Computed values

Cs3 F7 Th1 (space group Cm) | r²SCAN | theoretical lowest direct bandgap including spin-orbit interaction 6.46 eV
Cl4 I2 Pd1 Tl2 (space group C2/m) | r²SCAN+rVV10 | theoretical lowest direct bandgap including spin-orbit interaction 0.55 eV
Ca3USc2As6 (space group C2/m) | r²SCAN | theoretical lowest direct bandgap including spin-orbit interaction 0.57 eV
Al1 Ce1 S4 Tl1 (space group P2$_1$/m) | r²SCAN+rVV10 | theoretical lowest direct bandgap including spin-orbit interaction 0.49 eV
Ac1 Rb2 S4 Sc1 (space group P2/m) | r²SCAN+rVV10 | theoretical lowest direct bandgap including spin-orbit interaction 2.29 eV
Ac1 I6 Na2 Rb1 (space group R3) | r²SCAN+rVV10 | theoretical lowest direct bandgap including spin-orbit interaction 4.17 eV
Cd1 Cs2 Se4 Sn1 (space group I-42m) | r²SCAN+rVV10 | theoretical lowest direct bandgap including spin-orbit interaction 2.03 eV
Sr3PbF8 (space group I4/mmm) | r²SCAN | theoretical lowest direct bandgap including spin-orbit interaction 5.40 eV
Hg2 I6 Li1 Tl1 (space group R-3) | r²SCAN+rVV10 | theoretical lowest direct bandgap including spin-orbit interaction 2.28 eV
CsSnBrCl2 (space group I4/mcm) | r²SCAN+rVV10 | theoretical lowest direct bandgap including spin-orbit interaction 0.69 eV [measured: CsSnBrCl2 (alloy, Pm-3m): band gap 2.42 eV (diffuse reflectance)]
As2 K6 O23 U5 (space group P2$_1$/c) | r²SCAN | theoretical lowest direct bandgap including spin-orbit interaction 1.77 eV
Pt3 Se8 Ta2 (space group Pbam) | r²SCAN | theoretical lowest direct bandgap including spin-orbit interaction 0.83 eV